Calculated properties

monoclinic elemental nitrogen (C2/c, no. 15) (external pressure of 2 GPa) was studied in DD-r²SCANH, where its calculated smallest direct gap equals 13.89 eV. Measurements on N2 (Pa-3) find an optical gap of 8.5 eV (film, 6 K, VUV absorption).
tetragonal Ti$_4$CoCu (P4/mmm, no. 123) ((110)-plane biaxial strain: +1%, cell clamped out of plane) was studied in r²SCAN, where its density of states within about 0.2 eV of the Fermi level equals 0.622 states/eV per atom, its spin polarisation near the Fermi level equals 4.03 %, its largest spin moment on one atom equals 1.207 μB, its energy relative to the unstrained cell equals 2.455 meV/atom and its mean in-plane stress, positive in tension equals 2.915 GPa.
Within PET-MAD-S 1.6 (machine-learned potential), rhombohedral TiSn$_3$S$_7$Se (R3m, no. 160) (+1% strain applied along the [0001] axis) is found to have an energy relative to the unstrained cell of 0.598 meV/atom and a uniaxial stress, positive in tension of 0.843 GPa.
Within r²SCAN, orthorhombic CoIn$_2$ (Fddd, no. 70) (+1.5% strain applied along the [001] axis) (remark: doubtful: the average over energy may be far from the value at the Fermi level itself, and can even change the other way) is found to have a density of states within about 0.4 eV of the Fermi level of 0.866 states/eV per atom.
Within SOGGA, monoclinic Ag$_5$SbS$_4$ (C2/m, no. 12) (+2% strain applied along the [100] axis) is found to have a volume of 18.9 Å³ per atom. As measured, unstrained Ag5SbS4 (Cmc21) has a volume of 20.80 Å³/atom (diffraction).
Within PET-OMat-S (machine-learned potential), tetragonal Ti$_3$Au$_2$In (P4/mmm, no. 123) (external pressure of 4 GPa) is found to have a volume of 17.2 Å³ per atom.
tetragonal UIn (P4/mmm, no. 123) was studied in PET-OMat-S (machine-learned potential), where its elastic constant C44 equals 68.05 GPa, its Poisson's ratio (Hill average) equals 0.197, its longitudinal speed of sound in a polycrystal equals 3.134 km/s, its transverse speed of sound in a polycrystal equals 1.925 km/s and its elastic Debye temperature equals 222.2 K.
rhombohedral Sn$_2$PSe$_2$ (R-3m, no. 166) was studied in r²SCAN+D3(BJ), where its density of states within about 0.2 eV of the Fermi level equals 0.237 states/eV per atom.
orthorhombic CCl$_2$F$_3$I (Cmce, no. 64) (+2.4% strain along [001], no Poisson relaxation) was studied in HSE06+D3(BJ), where its calculated smallest direct gap equals 3.303 eV and its hole mass (harmonic mean over directions) equals 1.389 m_e.
monoclinic Ti$_2$Sn$_3$S$_5$Se$_5$ (Cm, no. 8) ((001)-plane biaxial strain: +4.5%, cell clamped out of plane) was studied in r²SCAN+D3(BJ), where its mean distance to the nearest neighbour equals 2.562 Å, its shortest distance from Ti to its first shell of neighbours equals 2.336 Å and its longest distance from Ti to its first shell of neighbours equals 2.814 Å.
Within PET-OMat-S (machine-learned potential), YNi3Al2 (Cmmm) (remark: without LO-TO splitting) is found to have a highest zone-center phonon of 448 cm⁻¹.
Within GAM, wurtzite-derived Mg$_2$PN$_3$ is found to have a volume of 11.0 Å³ per atom. When it is measured, the volume is 10.87 Å³/atom (diffraction).